crystal; symmetry; case; functional; remark; result; measured
Pb2Te3; C2/c; -; GGA-PBEsol; -; volume 33.0 Å³ per atom; -
Cr2Rh3; I4/mmm; -; MS0; -; formation energy 0.04 eV per atom; -
cubic Laves phase ZrCo2; -; -; PBEsol+DMFT; -; "largest lasting moment of a d shell in the paramagnet 0.232 μB; largest instantaneous moment of a d shell 1.478 μB; mass enhancement of the quasiparticles 1.411"; -
Ta3As2; P4/m; -; SevenNet-l3i5 (machine-learned potential); -; lowest optical phonon at the zone centre (negative if imaginary) 28.26 cm⁻¹; -
Ga7As6Sb; R3m; -; HSE06 hybrid DFT; -; theoretical band gap 0.47 eV; -
CaIrGa6; P4/mmm; -; MS-PBEl; -; theoretical band gap 0.00 eV; -
BaIn3; Pm-3m; -; GGA-PBEsol; -; bulk modulus 37 GPa; -
CoAgAu5; R3m; spins ferromagnetic; r2SCAN meta-GGA; -; net magnetic moment 0.28 μB per atom; -
Co2RuNi2Al5; P4mm; -3% uniaxial strain along [001]; N12; -; "density of states within about 0.2 eV of the Fermi level 0.432 states/eV per atom; spin polarisation near the Fermi level 2.26 %; largest spin moment on one atom 0.271 μB; energy relative to the unstrained cell 8.068 meV/atom; uniaxial stress, positive in tension -8.602 GPa"; -
GaAlPAs; Pmm2; -; QSGW; -; theoretical smallest direct gap 2.301 eV; -
MgCd4S4Se; Imm2; -; PBE0; -; theoretical smallest direct gap 2.923 eV; -
Fe4NiGa2; R-3m; -1.5% biaxial strain in the (0001) plane; GGA-PBEsol; -; volume 11.4 Å³ per atom; -
Hf6VSb2; P-62m; +5.4% shear strain between [1-100] and [0001]; r2SCAN meta-GGA; -; "density of states within about 0.2 eV of the Fermi level 0.744 states/eV per atom; energy relative to the unstrained cell 16.09 meV/atom; shear stress 4.514 GPa"; -
Fe2Co5Ni5; C2/m; -0.5% biaxial strain in the (010) plane; HSE06 hybrid DFT; -; "density of states within about 0.4 eV of the Fermi level 0.283 states/eV per atom; spin polarisation near the Fermi level -27.44 %; largest spin moment on one atom 3.323 μB"; -
AgCdGaTe3; P1; Cm order with 71% unlike pairs; HSE06 hybrid DFT; -; theoretical band gap 0.72 eV; -
MgBeGe2P4; I-4; on the lattice of MgBeSi2P4; r2SCAN meta-GGA; -; bulk modulus 98 GPa; -
V4C2SnPb; P-6m2; -; DFT-LDA; doubtful: it includes the strain energy of another functional's geometry; formation energy -0.33 eV per atom; -
Rb2MgMnF6; P4/mmm; +1% biaxial strain in the (001) plane; DSH; not the ground state; largest spin moment on one atom 4.724 μB; -
MnPtNi2N; P4/mmm; spins up-up-down; N12; -; "density of states within about 0.4 eV of the Fermi level 0.939 states/eV per atom; spin polarisation near the Fermi level -0.61 %; largest spin moment on one atom 2.878 μB; energy relative to the parallel start -38.30 meV per Mn atom"; -
Sr2CuMn3P4; P-4m2; -; PET-OMat-S (machine-learned potential); -; lowest optical phonon at the zone centre (negative if imaginary) -82.03 cm⁻¹; -
MgMn2Rh3; P4/mmm; -; DFT-LDA; -; "density of states within about 0.2 eV of the Fermi level 0.875 states/eV per atom; spin polarisation near the Fermi level 71.19 %; largest spin moment on one atom 3.169 μB"; -
spinel cadmium chromium sulfide; -; -; GGA-PBEsol; -; volume 18.7 Å³ per atom; volume 19.05 Å³/atom (diffraction)
Pt10NiPd; C2/m; -; GGA-PBEsol; -; "density of states within about 0.4 eV of the Fermi level 1.155 states/eV per atom; spin polarisation near the Fermi level -1.57 %; largest spin moment on one atom 0.200 μB"; -
PbGe3SSe3; Cm; -1.5% uniaxial strain along [010]; HSE06 hybrid DFT; -; theoretical band gap 0.67 eV; -
La8P3NS3; R-3m; +1% biaxial strain in the (10-10) plane; GGA-PBEsol; -; volume 26.7 Å³ per atom; -
Ga2Al4P3Sb3; Pmm2; -; DFT-LDA; doubtful: it includes the strain energy of another functional's geometry; energy relative to the P-4m2 order with 22% unlike pairs 0.346 meV/atom; -
Ru2NiSnSi2; P4/mmm; -; SevenNet-l3i5 (machine-learned potential); "doubtful: it relaxed to a cell whose proportions differ from the given one's by over 8%; without LO-TO splitting"; highest zone-center phonon frequency 356 cm⁻¹; -
magnesium chloride; -; 2D sheet; DFT-LDA; -; hole mass (harmonic mean over directions) 0.847 m_e; -
InGeTe2; P4/mmm; -; SevenNet-0 (machine-learned potential); -; "elastic constant C44 13.24 GPa; Poisson's ratio (Hill average) 0.295; longitudinal speed of sound in a polycrystal 3.609 km/s; transverse speed of sound in a polycrystal 1.947 km/s; elastic Debye temperature 210.9 K"; -
monoclinic bismuth oxide; -; +1.5% biaxial strain in the (001) plane; GGA-PBEsol; -; theoretical smallest direct gap 2.363 eV; unstrained Bi2O3 (β, tetragonal, P-421c): band gap 2.58 eV
Ge2N2O; Cmc21; +2% uniaxial strain along [010], other dimensions held; GGA-PBEsol; -; "energy relative to the unstrained cell 2.443 meV/atom; uniaxial stress, positive in tension 3.357 GPa"; -
beta-molybdenum digermanide; I4/mmm; -; PBEsol+DMFT; -; "largest lasting moment of a d shell in the paramagnet 0.037 μB; largest instantaneous moment of a d shell 1.712 μB; mass enhancement of the quasiparticles 1.069"; -